First-principles data

r2SCAN+rVV10 predicts that monoclinic gallium aluminum telluride Ga2AlTe3 (space group C2/m, no. 12) has an enthalpy of formation of -0.4 eV/atom. r2SCAN+rVV10 gives triclinic Ge4S3Te (space group P-1, no. 2) (gap: HSE06, wavelength: 589, thickness: 500) a calculated Kane parameter E_p for the transition across the lowest direct bandgap of 0.05 eV. DFT (r2SCAN) gives Pd4Cu5Sb (space group P-1) a net magnetic moment μ of 0.0 μB per atom. DFT (r2SCAN) predicts that tetragonal B2CErRh2 (space group I4/mmm, no. 139) has a modulus of rigidity (G) of 52 GPa and a Young's modulus of elasticity of 145 GPa. hybrid DFT (HSE06) gives monoclinic strontium tungsten oxide Sr3W2O9 (space group C2/c, no. 15) a calculated VBM–CBM gap of 4.5 eV. DFT (r2SCAN) gives monoclinic zirconium sulfide Zr5S2 (space group C2/c, no. 15) an average interband ε_2 from 800 to 2500 nm of 41.5, a volume-normalized absorption cross-section of a small spherical particle in water, averaged over λ = 700–1350 nm of 4.4 μm² per μm³ and a volume-normalized absorption cross-section of a small spherical particle in water, averaged over λ = 400–700 nm of 14.3 μm² per μm³. Experiment gives Si3N4 (phase not stated) a mean surface energy of 1.8 J/m² (powder, clean, not oxidised). DFT (r2SCAN) predicts that α-trisilicon tetranitride(3-1-21) surface (space group P31c, no. 159) (remark: may be polar) has a surface energy σ of 3.0 J m⁻². r2SCAN, from the Fermi surface gives rhombohedral Pt3Au2 intermetallic (space group R-3m, no. 166) a mean intraband plasma frequency of 6.77 eV. G0W0@r2SCAN gives B2 TiNi (space group Pm-3m) an excited-electron lifetime at 2 eV from one-shot GW of 2.3 fs, a hot-electron inelastic mean free path at 2 eV calculated with G0W0 of 0.8 nm, a hot-electron inelastic mean free path at 5 eV calculated with G0W0 of 0.6 nm, a G0W0 hole lifetime at 2 eV of 5.1 fs and a G0W0 hole inelastic mean free path at 2 eV of 1.2 nm. DFT (r2SCAN) gives tetragonal Mn4RuGa5 intermetallic (space group P4/mmm, no. 123) a K_0 of 99 GPa. r2SCAN+rVV10 predicts that hexagonal Ba4Sn9Bi3 intermetallic (space group P6_3/mmc, no. 194) has a second-largest principal plasma energy ħω_p as a fraction of the largest of 0.56, a flat-surface absorptance averaged over the solar spectrum of 36 %, a visible light transmittance of a film 10 nm thick of 25 %, a plasmonic quality factor −ε_1/ε_2 at 1550 nm of 0.76, a R(1550 nm) of 73 % and a ΔR between polarizations at 1550 nm of 26 points. r2SCAN+rVV10 gives Li2CaGeO4 (space group I-42m) an enthalpy of formation of -2.5 eV/atom. DFT (r2SCAN) gives stannite Cu2ZnSiS4 (space group I-42m) an enthalpy of formation of -0.7 eV/atom. r2SCANh predicts that rhombohedral lutetium bismuth oxide LuBiO3 (space group R3c, no. 161) has a calculated minimum direct band gap of 4.48 eV, a calculated band gap with SOC of 3.85 eV, a calculated density of 9.34 g/cm3 and a formation energy ΔE_cp relative to the most competing phases of 46 meV per atom. an index that was given by hand predicts that orthorhombic barium magnesium iridium germanide Ba2MgIr4Ge4 (space group Cmcm, no. 63) (gap: HSE06) (remark: with an index that was given by hand) has a mask ΔBF between two pitches of 9.1 nm, a layer thickness d (OD = 3, λ = 193 nm) of 56 nm, a dense L/S contrast of the mask of 94.0 %, a film RI at 193 nm of 1.41 and an imaginary refractive index k of the film at 193 nm of 1.95. DFT (r2SCAN) predicts that hexagonal DyNi3Be2 intermetallic (space group P6/mmm, no. 191) has a modulus of rigidity (G) of 84 GPa and a Young's modulus of elasticity of 212 GPa. Experimentally, BMgNaO3 (C2/c) has a volume of 10.02 Å³/atom (295 K, diffraction). DFT (r2SCAN) predicts that orthorhombic BMgNaO3 (space group Pmmn, no. 59) (spin-restricted) has a V/N of 11 Å³ per atom. DFT (r2SCAN) predicts that tetragonal Li3YMg4 intermetallic (space group P4/mmm, no. 123) has a net magnetic moment μ of 0.0 μB per atom. AMSET without the carriers' screening of phonons (r2SCAN's bands fitted to HSE06's, with spin-orbit coupling) gives Ga3AlSe4 (space group P63mc) a hole mobility at 600 K (AMSET) of 30 cm² V⁻¹ s⁻¹, a p-type PF_max (AMSET, 600 K) of 7.3 μW/(cm K²), a Seebeck coefficient calculated with AMSET at 600 K and a hole concentration of 10¹⁹ cm⁻³ of 348 uV/K, a peak p-type ZT at 600 K with an assumed lattice thermal conductivity of 0.37, a hole drift mobility along the second-best axis at T = 600 K from AMSET of 10 cm² V⁻¹ s⁻¹ and an inverse hole lifetime due to polar phonons in the impurity-free crystal at 600 K of 109.5 per ps. Experiment gives ZnV2O6 (C2) a volume of 11.07 Å³/atom (diffraction). r2SCAN+U predicts that brannerite-type zinc metavanadate has a V/N of 11 Å³ per atom. DFT (PBEsol) predicts that hexagonal BaCuBi intermetallic (space group P6_3/mmc, no. 194) (wavelength: 555, thickness: 200) has a R(555 nm) of 44 %, a plasmonic quality factor −ε_1/ε_2 at 555 nm of 0.00, a L* value of 72.5, an a* of 6, a b* of 8 and a C*_ab of 10. Boltzmann equation in r2SCAN, with Si's mass set to 106.4 predicts that Ca4SiO6 (space group R-3c) (temperature: 300, mass of: Si, mass: 106.4) has a coherence fraction κ_C/(κ_P + κ_C) at room temperature from r2SCAN BTE calculations with one element's mass modified of 10.32 %, a 4-phonon to total scattering rate ratio τ_4ph⁻¹/τ_tot⁻¹ for heat-carrying modes with one element's mass rescaled (phonon BTE, r2SCAN, 300 K) of 4.3 %, a mean free path above which phonons carry half of the heat at room temperature (Boltzmann transport equation, r²SCAN, altered mass for one element) of 27.1 nm, a r2SCAN phonon thermal conductivity in the a direction at room temperature from Boltzmann transport theory with one element's mass artificially altered of 5.06 W/m·K, a κ_l,b (300 K, BTE, r2SCAN, mass substitution on one element) of 5.06 W/m·K and a phonon thermal conductivity in the c direction at room temperature from the BTE with r2SCAN force constants and one element assigned a different mass of 6.15 W/m·K. G0W0@r2SCAN gives orthorhombic SBTi (space group Cmc2_1, no. 36) a calculated smallest vertical QP gap minus fundamental QP gap (G₀W₀ without e–h interaction) of 0.07 eV. the Bethe-Salpeter equation (on r2SCAN's bands) gives rhombohedral yttrium bismuth oxide YBiO3 (space group R3c, no. 161) a BSE binding energy of the lowest singlet exciton of 0.434 eV, an exciton singlet–triplet splitting of 183.6 meV, a first bright exciton's oscillator strength in its most strongly absorbed polarisation of 8.7 per nm³, a total oscillator strength per unit volume of the lowest-energy bright exciton of 5.80 per nm³, an E(first non-dark singlet) − E(S_1) of 0.000 meV and an energy of the first bright exciton relative to the lowest singlet exciton of 0.000 meV. r2SCAN+rVV10, with HSE06's ε∞ predicts that cubic gadolinium indium oxide Gd3InO6 (space group Ia-3, no. 206) has a static dielectric constant ε_0 of 13. DFT (r2SCAN) predicts that monoclinic Fe3Ni6Zn intermetallic (space group P2_1/m, no. 11) has a net magnetic moment μ of 1.2 μB per atom. DFT (r2SCAN) predicts that Pd4Zn9 (space group I-42m) has a calculated VBM–CBM gap of 0.0 eV. Meep, on r2SCAN predicts that hexagonal TmMn6Sn6 intermetallic (space group P6/mmm, no. 191) has an extinction ratio of the wire grid at 193 nm of 17.3 dB and a wire-grid transmittance T at λ = 193 nm of 32 %. r2SCAN+rVV10 gives defect chalcopyrite cadmium aluminum sulfide(101) surface (remark: may be polar) a surface energy σ of 0.8 J m⁻². derived from AMSET without the carriers' screening of phonons (r2SCAN's bands fitted to HSE06's, with spin-orbit coupling), and from the phonons' Boltzmann equation (r2SCAN+rVV10) gives orthorhombic bismuth triselenide (space group Pnma, no. 62) a peak n-type ZT at 600 K with the lattice thermal conductivity scaled from 300 K of 0.473. hybrid DFT (HSE06) gives 2H-LiNbS2 (space group P63/mmc) an enthalpy of formation of -1.5 eV/atom. DFT (r2SCAN) gives orthorhombic scandium germanide Sc3Ge7 (space group Cmmm, no. 65) a calculated density of 5.89 g/cm3, a formation energy ΔE_cp relative to the most competing phases of 82 meV per atom, an atomisation energy per atom of 4.37 eV/atom and a total DOS at the Fermi energy of 0.32 per eV per atom.